{"formula": "orthorhombic CaBi2(110) slab", "sg": "No. 63", "case": "film thickness 9.1 Å", "xc": "DFT (PBEsol)", "calculated band gap [eV]": 0.00, "experiment": "bulk CaBi2 (Cmcm): band gap = 0 eV (a metal, no gap)"}
{"formula": "Fe2Ni3", "case": "film, in (001) orientation,, approximately 13 Å thick, {110} in cubic notation", "xc": "DFT (r2SCAN)", "work function [eV]": 4.29}
{"formula": "rhombohedral Bi2Te2S", "sg": "No. 160", "case": "two-dimensional (2D) nanosheet, layer count 2", "xc": "PBE+D3", "remark": "doubtful", "ionization potential [eV]": 4.64}
{"formula": "CeNi2SiGe", "sg": "I4mm", "case": "(100) surface, 8.2 Å film", "xc": "DFT (r2SCAN)", "density of states within about 0.2 eV of the Fermi level [states/eV per atom]": 1.499}
{"formula": "tetragonal KZnBi(100) slab", "sg": "No. 129", "case": "film thickness 11.8 Å", "xc": "rSCAN", "remark": "doubtful: it includes the strain energy of another functional's geometry", "surface energy [J/m²]": 0.26}
{"formula": "rhombohedral scandium aluminate", "sg": "No. 161", "xc": "DFT (PBE)", "remark": "doubtful", "mean electron effective mass [electron masses]": 2.76}
{"formula": "MgGeP2", "sg": "I-42d", "case": "(110) surface, 6.1 Å film", "xc": "DFT (r2SCAN)", "surface energy [J/m²]": 0.84}
{"formula": "Ga8PAs6Sb", "sg": "Pmm2", "xc": "HSE06@PBE", "calculated widest gap near the Fermi level [eV]": 1.078, "calculated gap between filled and empty levels [eV]": 1.078}
{"formula": "monoclinic MnCo2ZnF8", "sg": "No. 6", "xc": "LDA+U", "remark": "doubtful: the cell isn't fully relaxed", "largest spin moment on one atom [μB]": 4.644, "energy of mixing from Co3ZnF8 and Mn3ZnF8 in the P2/m structure [meV/atom]": 78.59}
{"formula": "orthorhombic platinum silicide(010) slab", "sg": "No. 62", "case": "film thickness 9.0 Å", "xc": "DFT (PBEsol)", "surface energy [J/m²]": 1.71}
{"formula": "Si3Ge5", "sg": "P-43m", "xc": "GFN1-xTB (tight binding)", "volume [Å³ per atom]": 23.4}
{"formula": "monoclinic Hf3Zr3N4O6", "sg": "No. 8", "xc": "r2SCAN+D3(BJ)-ATM", "remark": "doubtful: it includes the strain energy of another functional's geometry", "formation energy [eV per atom]": -2.96}
{"formula": "SnPb2Se2Te", "sg": "Immm", "case": "(100) surface, 6.5 Å film", "xc": "WC", "remark": "doubtful: it includes the strain energy of another functional's geometry", "surface energy [J/m²]": 0.55}
{"formula": "CdHgSeTe", "sg": "R3m", "case": "(11-20) surface, 4.5 Å film", "xc": "rev-vdW-DF2", "remark": "doubtful: it includes the strain energy of another functional's geometry", "surface energy [J/m²]": 0.24}
{"formula": "Ge5C", "sg": "I-4m2", "case": "Al substituting for C, 1 in 5", "xc": "DFT-LDA", "density of states within about 0.4 eV of the Fermi level [states/eV per atom]": 0.147}
{"formula": "Rb5H4Cl", "sg": "I4/mmm", "case": "(001) surface, 9.3 Å film", "xc": "PBE+D3(BJ)", "electron affinity [eV]": 0.86}
{"formula": "LuAlB4", "sg": "Cmmm", "xc": "vdW-DF-C09", "remark": "doubtful", "density of states within about 0.4 eV of the Fermi level [states/eV per atom]": 0.120}
{"formula": "rock-salt CaS", "sg": "Fm-3m", "case": "(001) surface, 8.5 Å film", "xc": "HSE03", "calculated band gap [eV]": 3.33, "experiment": "bulk CaS (NaCl structure, Fm-3m): band gap = 4.43 eV (2 K, indirect, X-Gamma)"}
{"formula": "rhombohedral In3GaSe2S2", "sg": "No. 160", "case": "chlorine at the selenium position (next to 3 In), site fraction 1/8", "xc": "PBE+D3(BJ)", "lattice constant a [Å]": 3.879, "lattice constant c [Å]": 48.77, "mean distance from the doped site to its 3 nearest neighbours [Å]": 2.734, "change in volume per atom [%]": 0.045}
{"formula": "monoclinic Bi2Sb4Te9", "sg": "No. 12", "case": "two-dimensional (2D) nanosheet, number of layers: 1", "xc": "DFT-LDA", "calculated band gap [eV]": 0.72}
{"formula": "hexagonal WMoS2Se2", "sg": "No. 187", "case": "chromium at the molybdenum position, site fraction 1/4", "xc": "PBE+D3(BJ)", "remark": "doubtful", "calculated widest gap near the Fermi level [eV]": 0.304, "calculated gap between filled and empty levels [eV]": 0.304, "experiment": "WMoS2Se2 (alloy, P63/mmc): optical gap = 1.74 eV (nanostructure, UV-Vis absorbance)"}
{"formula": "bcc gold(110) slab", "case": "film thickness 9.2 Å", "xc": "DFT (PBEsol)", "mean distance to the nearest neighbour [Å]": 2.799, "distance between the film's outermost nuclei [Å]": 6.855, "shortest distance between two atoms [Å]": 2.791}
{"formula": "Ba2TiTaO6", "sg": "Cmmm", "case": "N substituting for O (next to 2 Ti), 1 in 18", "xc": "SevenNet-l3i5 (machine-learned potential)", "substitution energy [eV]": 2.80}
{"formula": "orthorhombic distrontium cuprate(010) slab", "sg": "No. 71", "case": "film thickness 6.0 Å", "xc": "DFT (PBE)", "mean distance to the nearest neighbour [Å]": 2.137, "distance between the film's outermost nuclei [Å]": 4.027, "shortest distance between two atoms [Å]": 1.918}
{"formula": "tetragonal KNaLi2Se2", "sg": "No. 99", "xc": "DFT (PBE)", "lattice constant a [Å]": 4.376, "lattice constant c [Å]": 7.195}
{"formula": "C54 titanium digermanide(010) slab", "sg": "No. 70", "case": "film thickness 6.4 Å", "xc": "vdW-DF2", "remark": "doubtful: it includes the strain energy of another functional's geometry", "surface energy [J/m²]": 0.66}
{"formula": "trigonal magnesium phosphide(11-20) slab", "sg": "No. 164", "case": "film thickness 12.4 Å", "xc": "LAK", "remark": "doubtful: it includes the strain energy of another functional's geometry", "surface energy [J/m²]": 0.92}
{"formula": "α-tin monoxide", "sg": "No. 129", "case": "two-dimensional (2D) nanosheet, layer count 2", "xc": "PBE+D3(BJ)", "cleavage energy [J/m²]": 0.57}
{"formula": "trigonal Nb2Mo2CN3", "sg": "No. 156", "case": "neutral carbon-on-nitrogen antisite (site 2 of 3), calculated in a cell of 32 atoms", "xc": "DFT (PBEsol)", "density of states within about 0.4 eV of the Fermi level [states/eV per atom]": 0.277}
{"formula": "SnC", "sg": "P63mc", "case": "under +0.8% of biaxial strain in the (0001) plane", "xc": "DFT (PBEsol)", "lattice constant a [Å]": 3.585, "lattice constant c [Å]": 11.59}
{"formula": "Sb6SSe4Te4", "sg": "Cm", "case": "sheet, 2 layers", "xc": "r2SCAN+D3(BJ)", "cleavage energy [J/m²]": 0.33}
{"formula": "orthorhombic TaWO4(100) slab", "sg": "No. 65", "case": "film thickness 7.0 Å", "xc": "DFT (PBE)", "remark": "doubtful", "density of states within about 0.2 eV of the Fermi level [states/eV per atom]": 0.648}